crystal; symmetry; case; measured; functional; remark; result
CrIr3; Pm-3m; +3% uniaxial strain along [111], other dimensions held; -; DFT (PBEsol); -; net spin moment 0.30 Bohr magnetons per atom
AuCs₃Br₂; Immm; -; -; evGW0@PBEsol; -; calculated energy band gap 5.56 eV
Li2HfO3; Cmmm; -; -; WC; -; wavenumber of the lowest-lying optical phonon at the Brillouin zone centre (negative if imaginary) 223.7 cm^-1
CdIn2SiAs3P; Cm; -; -; DFT (PBEsol); -; CBM effective mass 0.03 m_0
orthorhombic tridymite (SiO2); C2221; -0.5% biaxial strain in the (001) plane; unstrained SiO2 (P42/mnm): highest zone-centre phonon 966.2 cm⁻¹ (Raman); DFT (r2SCAN); without LO-TO splitting; top zone-centre optical mode 1259 cm^-1
SnAg₂CuTe₄; I4̄2m; -; -; DFT (LDA); -; N(E) within ~0.2 eV of E_F 0.483 states/eV per atom
CsPbSb; P63mc; -; -; DFT (r2SCAN); -; reciprocal of the direction-averaged inverse hole effective mass 0.343 m_0
Cs3SO4Br; P-43m; -; -; vdW-DF2; -; calculated minimum direct energy gap 3.279 eV